Ti$_4$InAlC$_2$ (P-6m2), at a (0001) biaxial strain of -1.5% / DFT-PBEsol / lattice parameter a 3.029 Å / length of lattice vector c 13.91 Å
Pd, (111)-cut slab, approximately 13 Å thick / DFT-PBEsol / lattice parameter a 2.740 Å / average nearest-neighbor distance ⟨d$_{NN}$⟩ 2.738 Å / thickness excluding van der Waals radii 11.20 Å
Sc6InN7 (R-3m) / DFT-PBEsol / lattice parameter a 3.188 Å / length of lattice vector c 54.35 Å
KLaTa$_2$O$_6$ (Cmmm) / DFT-PBEsol / lattice parameter a 5.691 Å / unit-cell parameter b 5.693 Å / length of lattice vector c 7.986 Å
tetragonal PbTiO3 (P4mm), Hf substituting for Ti, 1 in 6 / DFT-PBEsol / lattice parameter a 3.920 Å / mean dopant-site bond length (CN = 5) 2.034 Å / change in cell volume per atom 1.451 %
Al$_2$BAs$_3$ (P3m1), Si$_{\mathrm{As}}$ (next to 1 B), 1/12 substitution / DFT-PBE / lattice parameter a 3.818 Å / length of lattice vector c 9.642 Å / mean shortest interatomic distance from the doping site 2.005 Å / change in cell volume per atom -0.569 %
AlNi, (110)-cut slab, approximately 10 Å thick / DFT-PBE / lattice parameter a 2.893 Å / unit-cell parameter b 4.091 Å / average nearest-neighbor distance ⟨d$_{NN}$⟩ 2.464 Å / thickness excluding van der Waals radii 8.315 Å
CaZrPt$_6$ (P4/mmm) / DFT-PBE / lattice parameter a 4.077 Å / length of lattice vector c 8.111 Å / crystallographic density D$_x$ 16.03 g/cm³ / average nearest-neighbor distance ⟨d$_{NN}$⟩ 2.839 Å / Ca–neighbour distance averaged over the 12 closest atoms 2.912 Å
NaCl-type HfC / DFT-PBE / lattice parameter a 4.647 Å [experimental value: a = 4.636 Å (X-ray diffraction)]
Cu2AlGaO4 (P-3m1), Hg substituting for Cu, 1 in 8 / DFT-PBE / lattice parameter a 2.955 Å / length of lattice vector c 11.73 Å / mean dopant-site bond length (CN = 2) 2.182 Å / change in cell volume per atom 2.674 %
defect chalcopyrite ZnGa$_2$S$_4$ / DFT-r2SCAN / lattice parameter a 5.306 Å / length of lattice vector c 10.39 Å [experimental value: a = 5.274, c = 10.44 Å (defect chalcopyrite, 298 K, structure assignment uncertain)]
Ge$_5$Si (P6$_3$mc) / DFT-PBE / lattice parameter a 4.026 Å / length of lattice vector c 19.92 Å
diamond cubic Si (Fd-3m) / DFT-PBEsol / lattice parameter a 5.440 Å / crystallographic density D$_x$ 2.317 g/cm³ / average nearest-neighbor distance ⟨d$_{NN}$⟩ 2.356 Å / closest contact distance among atoms other than hydrogen 2.356 Å [experimental value: a = 5.431 Å (diamond cubic, 300 K), density = 2.33 g/cm³ (bulk)]
BAlN2 (P-4m2), O substituting for N, under -1% of biaxial strain in the (001) plane (on the ordered crystal's own axes), 12.5% O / DFT-PBEsol / lattice parameter a 2.769 Å / length of lattice vector c 4.185 Å / mean dopant-site bond length (CN = 4) 1.911 Å / change in cell volume per atom 0.515 %
Mo$_4$Cr$_4$CN$_7$ (P3m1), Cu$_{\mathrm{Cr}}$ (site 3 of 4), 25% Cu-doped / DFT-PBE (remark: doubtful) / lattice parameter a 2.810 Å / length of lattice vector c 21.91 Å / mean dopant-site bond length (CN = 6) 2.303 Å / change in cell volume per atom 2.809 %
Se$_{17}$Cl (C2) / DFT-PBE / lattice parameter a 7.828 Å / unit-cell parameter b 13.39 Å / length of lattice vector c 10.30 Å